DFT results

formula & symmetry & system & experimental value & functional & remark & cell volume per atom [A^3/atom] \\
\hline
CuBiC$_{2}$O$_{6}$ & R-3 & - & - & PBEsol & - & 11 \\
L12 Mg3In & Pm-3m & - & - & PBEsol & - & 22 \\
InGaS$_{2}$ & P4/mmm & - & - & SevenNet-l3i5 (machine-learned potential) & - & 21 \\
PbGeP$_{2}$ & I-42d & - & - & PET-OMAD-S (machine-learned potential) & - & 23 \\
WMo$_{3}$N$_{4}$ & P2/m & - & - & AM05 & doubtful: the cells may differ in a second way, such as a distortion that only some of them made, so their differences needn't come from the stated change & 10 \\
rutile MnF$_{2}$ & - & - & volume = 13.10 Å³/atom (diffraction) & r²SCAN & - & 13 \\
SrHg2Si2 & Imm2 & -1.2% biaxial strain in the (001) plane & - & PBE & - & 24 \\
HfZr$_{3}$C$_{3}$N & R3m & +1.6% biaxial strain in the (0001) plane & - & PET-OMAD-S (machine-learned potential) & - & 13 \\
MgCd$_{2}$ZnO$_{4}$ & Pmmm & at 3 GPa & - & PBE & - & 12 \\
Sn$_{5}$Ge$_{4}$Si & R3m & - & - & GFN1-xTB (tight binding) & - & 28 \\
CdI2-type HfSe$_{2}$ & - & at 3 GPa & - & r²SCAN+rVV10 & - & 23 \\
β-MoGe2 & I4/mmm & - & MoGe2 (Pnma): volume = 15.65 Å³/atom (diffraction) & PBEsol & - & 15 \\
cinnabar-type HgTe & - & at 2 GPa & HgTe (F-43m) at ambient pressure: volume = 33.70 Å³/atom (diffraction) & PBEsol & - & 28 \\
CuAu-ordered Ga$_{2}$PAs & - & - & - & PBEsol & - & 21 \\
Co$_{4}$HfNbSi$_{4}$ & Cmmm & +0.8% biaxial strain in the (010) plane & - & LDA & - & 13 \\
ZrTa4C5 & C2/m & +2.4% biaxial strain in the (001) plane & - & PBE & - & 12 \\